Calculated properties

Li11O6 (P63/mmc) | hybrid DFT (HSE06) | theoretical smallest direct gap: 2.68 eV
Ti$_{16}$Co$_{13}$ (I$\bar{4}$3m) | r2SCAN, from the optical spectrum | free-carrier plasma energy: 0.92 eV
Na2SnGeI3Br3 (R3), (2-1-13) surface | r2SCAN+rVV10 (remark: perhaps lowered by a distortion) | surface energy: 0.19 J/m^2
K$_{2}$HgCl$_{4}$ (Cmmm) | r2SCAN+rVV10 | volume: 32.5 A^3/atom; vs expt.: K2HgCl4 (Pnma): volume = 30.60 Å³/atom (diffraction)
NiTeO3 (Pnma), temperature: 300 | Boltzmann equation in PET-OMat, on a structure that the potential relaxed and DFT didn't | coherence fraction κ$_{C}$/κ$_{L}$ at 300 K (MLIP, BTE): 10.60 % | relative contribution of four-phonon processes to the scattering of heat-carrying modes at 300 K, from the Boltzmann transport equation with a machine-learned potential: 4.9 % | phonon mean free path at 50% cumulative lattice thermal conductivity at 300 K (BTE, machine-learning potential): 18.8 nm | lattice thermal conductivity κ$_{a}$ at 300 K (Boltzmann transport, ML potential): 3.14 W/(m·K) | κ$_{ph}$,b (300 K, MLIP + BTE): 3.70 W/(m·K) | MLIP-based BTE lattice thermal conductivity along c at 300 K: 3.56 W/(m·K)
Cs$_{4}$RbSiBiAs$_{2}$ (P2$_{1}$/m), temperature: 300 | DFT (r2SCAN) | c-axis phonon thermal conductivity κ$_{ph}$ at T = 300 K (Boltzmann transport equation, r²SCAN meta-GGA): 0.21 W/(m·K)
Sn4Sb3 (R-3m) | DFT (r2SCAN) | signed spin polarisation of the current (majority +, minority −): 0.00 % | minimum plasma frequency over all directions: 4.12 eV | largest principal plasma frequency: 6.11 eV | ρ$_{0λ}$: 18.2 10⁻¹⁶ Ω m² | ρ$_{0λ}$ along the optimal transport axis: 15.3 10⁻¹⁶ Ω m² | ρλ along the worst axis: 29.2 10⁻¹⁶ Ω m²
Ca$_{2}$In$_{4}$As$_{3}$P (P3m1) | r2SCAN+rVV10 | G-modulus: 36 GPa | modulus of elasticity: 89 GPa
MgAl$_{3}$NOF$_{12}$ (Cm) | r2SCAN+rVV10 | G-modulus: 47 GPa | modulus of elasticity: 115 GPa
Sc$_{2}$NbC$_{3}$(1 4 1) surface (Immm) | DFT (r2SCAN) | work function: 3.40 eV
Zn5Ga3Al3 (R3m) | r2SCAN, from the Fermi surface | mean intraband plasma frequency: 8.42 eV
CdZnMn$_{2}$O$_{4}$ (I$\bar{4}$), temperature: 300, grain: 50 | Boltzmann equation in r2SCAN+U | mean phonon Γ/ω at 300 K (r2SCAN+U BTE): 1.12 % | proportion of κ$_{lat}$ due to intermode phonon tunnelling at 300 K (Boltzmann transport, r²SCAN+U): 1.99 %
Cs$_{2}$LiPd$_{3}$RhTe$_{6}$ (R$\bar{3}$m) | r2SCAN+rVV10 | net spin moment: 0.00 μB per atom
Sn5TeS4 (Cmc21), temperature: 600, bands: hse06, carriers: holes, doping: 19 | r2SCAN's bands fitted to HSE06's (with spin-orbit coupling) | E$_{g}$ of the adopted band structure in HSE06 with spin-orbit interaction: 1.44 eV
Si$_{8}$C$_{8}$H$_{3}$ (P6$_{3}$) | hybrid DFT (HSE06) | theoretical smallest direct gap: 3.72 eV
LiBeP (Pnma) | r2SCAN+rVV10 | G-modulus: 59 GPa | modulus of elasticity: 141 GPa
Hg$_{2}$TeF$_{5}$ (C2), wavelength: 633, thickness: 10 | r2SCAN, for the best-conducting or the mean polarisation | lowest plasmon energy (best-conducting or mean polarization): 1.99 eV | photon energy at which the interband ε$_{2}$ reaches 1 for the best-conducting or the mean polarization: 3.52 eV
Sr4Sb2Te (I-42d) | r2SCAN+rVV10 | volume: 35.1 A^3/atom
Gd$_{2}$ZrO$_{5}$ (Cmcm) | DFT (r2SCAN) | thermal-conductivity-weighted median phonon mean free path at 300 K from r2SCAN BTE calculations: 60.4 nm | 4ph scattering rate Γ$_{4ph}$ normalised by the total rate for heat-carrying modes at 300 K (BTE with r2SCAN force constants): 5.7 %
Be$_{4}$HfN$_{4}$ (I4/m) | DFT (r2SCAN) | calculated density: 6.38 g cm⁻³ | formation energy ΔE$_{cp}$ relative to the most competing phases: 164 meV atom⁻¹ | cohesive energy (E$_{coh}$): 5.75 eV atom⁻¹
CaAl2Si2-type BaCd2As2 (P-3m1) | r2SCAN+rVV10 | net spin moment: 0.00 μB per atom
PdGaO$_{2}$(21$\bar{3}$0) surface (P6$_{3}$/mmc) | DFT (r2SCAN) | work function: 4.76 eV
CdHgBaSb2 (Pnma) | HSE06+D3 | theoretical VBM–CBM gap: 0.33 eV
TiZn$_{2}$Sn (P4/mmm) | DFT (r2SCAN) | calculated density: 7.46 g cm⁻³ | formation energy ΔE$_{cp}$ relative to the most competing phases: 31 meV atom⁻¹ | cohesive energy (E$_{coh}$): 2.93 eV atom⁻¹ | DOS at the Fermi level: 0.30 per eV per atom
(NO$_{2}$)SbF$_{6}$ (Cmmm) | hybrid DFT (HSE06) | theoretical VBM–CBM gap: 5.76 eV
Th3P4-type La$_{3}$Te$_{4}$ | r2SCAN+rVV10 | calculated density: 6.81 g cm⁻³ | formation energy ΔE$_{cp}$ relative to the most competing phases: 3 meV atom⁻¹ | cohesive energy (E$_{coh}$): 5.09 eV atom⁻¹ | DOS at the Fermi level: 0.89 per eV per atom
alpha-SnS (Pnma), (100) surface | r2SCAN+rVV10 | E$_{vac}$ − E$_{VBM}$: 4.60 eV; vs expt.: ionisation energy = 4.71 eV (single crystal, (100) face, XPS valence band edge and secondary electron cutoff)
Na$_{3}$Cu$_{3}$SeS$_{2}$ (Cmcm) | hybrid DFT (HSE06) | theoretical smallest direct gap: 2.01 eV | theoretical SOC-corrected band gap: 1.72 eV
Cu9Be4AuSi4B2S20 (I-4) | Boltzmann equation in r2SCAN | off-diagonal share of the lattice thermal conductivity at 300 K from r2SCAN Boltzmann transport: 28.06 % | lattice thermal conductivity anisotropy ratio κ$_{max}$/κ$_{min}$ at 300 K (BTE, r2SCAN): 1.10 | lattice thermal conductivity along the least conductive direction at 300 K (BTE, r2SCAN): 1.14 W/(m·K) | mean relative phonon linewidth at 300 K (r2SCAN): 3.0 % | r2SCAN direction-averaged lattice thermal conductivity κ$_{L}$ at 300 K: 1.22 W/(m·K)
CrB-type YSi | DFT (r2SCAN) | formation energy from the elements: -0.90 eV atom⁻¹; vs expt.: formation enthalpy = -135 kJ/mol (298 K)
AgAs$_{2}$ (P2$_{1}$/c) | DFT (r2SCAN) | high-frequency relative permittivity used in polaron modelling: 16.23
ZnInNS (P3m1) | r2SCAN+rVV10 | net spin moment: 0.00 μB per atom